| crystal | space group | system | theory | result | experiment |
|---|---|---|---|---|---|
| tetragonal Pd2CuZn2Al | P4/mmm | - | r²SCAN | width of the hyperbolic energy window 0.00 eV; chroma 29; L* 89; a* 0.00; b* color value (+ yellow, − blue) 29; smallest principal plasma frequency ħω_p 7.22 eV | - |
| rhombohedral BeTiO3 | R-3 | - | r2SCANh | calculated VBM–CBM gap 4.5 eV | - |
| rhombohedral Sc2CO | R-3m | - | r²SCAN | shear elastic modulus 128 GPa; elastic modulus 308 GPa | - |
| rhombohedral Ti2WB2C2 | R-3m | - | anisotropic Eliashberg theory in r2SCAN | r2SCAN superconducting critical temperature from the anisotropic Eliashberg equations 2.4 K | - |
| MnO | I-4m2 | - | r²SCAN | average volume per atom 13 Å³ per atom | MnO (Fm-3m): volume = 10.96 Å³/atom (diffraction) |
| trigonal Mg3Te2Br2 | P-3m1 | - | r2SCAN+rVV10 | crystallographic density Dx 3.75 g/cm3; energy relative to the most stable decomposition products 276 meV atom⁻¹; E_coh 2.96 eV/atom; DOS at EF 0.07 per eV per atom | - |
| rhombohedral KInHf2N4 | R-3m | - | HSE | E_form -1.0 eV/atom | - |
| triclinic ZrTiTa4O8N4 | P-1 | - | r2SCANh | calculated VBM–CBM gap 3.4 eV | - |
| orthorhombic Ni3PtZn4 | Pmmm | - | phonons alone in r2SCAN, at 300 K | electronic mean free path ℓ at T = 300 K calculated with r²SCAN 26.7 nm | - |
| monoclinic FeTi4W2Si4N13 | P21/m | - | r²SCAN | E_form -1.3 eV/atom | - |
| tetragonal Be2NiO3 | P42/mmc | temperature: 300 | HSE | HSE06 κph(300 K) along the crystallographic c axis from the Peierls–Boltzmann equation 52.08 W/mK | - |
| tetragonal LiYAlVN4 | I-4 | - | r²SCAN | average volume per atom 12 Å³ per atom | - |